r2SCAN+rVV10 predicts that CoPd4In (Cmmm) has a formation energy of -0.26 eV per atom.
revTPSS predicts that Bi4SiSnZn2 (No. 82) (remark: doubtful: it includes the strain energy of another functional's geometry) has a formation energy of 0.24 eV per atom.
GGA-PBEsol predicts that SSe2Te3Zn6 (No. 25) has a formation energy of -0.52 eV per atom.
r²SCAN gives tungsten silicide (WSi8) (No. 139) a formation energy of 0.53 eV per atom.
BEEF-vdW gives the Mo-V compound Mo3V2 (No. 123) (remark: doubtful: it includes the strain energy of another functional's geometry) a formation energy of -0.09 eV per atom.
rev-vdW-DF2 gives molybdenum titanium telluride (Mo2TiTe6) (No. 12) a formation energy of -0.34 eV per atom.
r²SCAN gives copper zinc tin sulfide (Cu2ZnSnS4) (No. 31) a formation energy of -0.58 eV per atom. In the lab, Cu2ZnSnS4 (I-4) shows a formation enthalpy of -468 kJ/mol (at 298 K, by reaction calorimetry from simple sulphides).
SOGGA gives strontium magnesium phosphide (SrMg5P4) (No. 164) a formation energy of -0.75 eV per atom.
SevenNet-0 (machine-learned potential) gives strontium tin oxide (Sr6SnO8) (No. 225) a formation energy of -2.60 eV per atom.
r²SCAN gives the Co-Cu compound Co5Cu (No. 187) a formation energy of 0.04 eV per atom.
AM05 gives CaPdSn (P21/c) (remark: doubtful: it includes the strain energy of another functional's geometry) a formation energy of -0.72 eV per atom.
GGA-PBEsol gives Ni3AuAl2 (P6/mmm) a formation energy of -0.23 eV per atom.
PET-OMat-S (machine-learned potential) predicts that Ru8Sn (I4/mmm) has a formation energy of 0.09 eV per atom.
r²SCAN gives MgSSeZn (No. 10) a formation energy of -1.07 eV per atom.
r²SCAN gives AlGaNAs (Pmm2) (Pmm2 order with 22% unlike pairs) a formation energy of -0.48 eV per atom.
rSCAN gives Pb2STe3Zn2 (No. 160) (remark: doubtful: it includes the strain energy of another functional's geometry) a formation energy of -0.39 eV per atom.
HSE gives barium titanium oxide (BaTiO3) (No. 38) (remark: doubtful: it includes the strain energy of another functional's geometry) a formation energy of -3.28 eV per atom. Experimentally, BaTiO3 (tetragonal, P4mm) has a formation enthalpy of -1641 kJ/mol.
MACE-MPA-0 (machine-learned potential) predicts that Sc5Pt4Li (P4/mmm) has a formation energy of -0.98 eV per atom.
r2SCAN+rVV10 gives vanadium molybdenum selenide (VMo2Se6) (No. 162) a formation energy of -0.61 eV per atom.
GGA-PBEsol predicts that K2N2Cl (C2/m) has a formation energy of -0.89 eV per atom.
MACE-MPA-0 (machine-learned potential) gives neptunium telluride (NpTe2) (No. 129) a formation energy of -0.68 eV per atom.
SevenNet-0 (machine-learned potential) gives PtAgCu6 (P4/mmm) a formation energy of -0.02 eV per atom.
r²SCAN predicts that the Al-Cu compound AlCu7 (No. 187) has a formation energy of -0.10 eV per atom.
GGA-PBEsol predicts that the Fe-Ru-Co-Pt compound FeRu2Co2Pt4 (No. 8) has a formation energy of 0.02 eV per atom.
GGA-PBEsol predicts that the Ir-Rh-Ni-Al compound IrRhNi4Al6 (No. 107) has a formation energy of -0.76 eV per atom.
PBEsol+D3(BJ) predicts that the Ba-Zn-Pb-Ga compound BaZnPbGa2 (No. 44) has a formation energy of -0.38 eV per atom.
r²SCAN gives BeMg7S6Se2 (P3m1) a formation energy of -1.50 eV per atom.
r²SCAN gives Cd3Mg2Se4Te (R3m) a formation energy of -0.97 eV per atom.
HSE predicts that AsIn3Se4Zn (No. 1) (44% unlike-species pairs, P1 ordering) has a formation energy of -0.64 eV per atom.
r²SCAN gives AuIn3Sb2Te2 (No. 115) a formation energy of -0.27 eV per atom.
r2SCAN-L predicts that scandium silicide (ScSi2) (No. 191) has a formation energy of -0.30 eV per atom.
r2SCAN+rVV10 gives titanium chromium telluride (Ti3CrTe6) (No. 148) a formation energy of -0.77 eV per atom.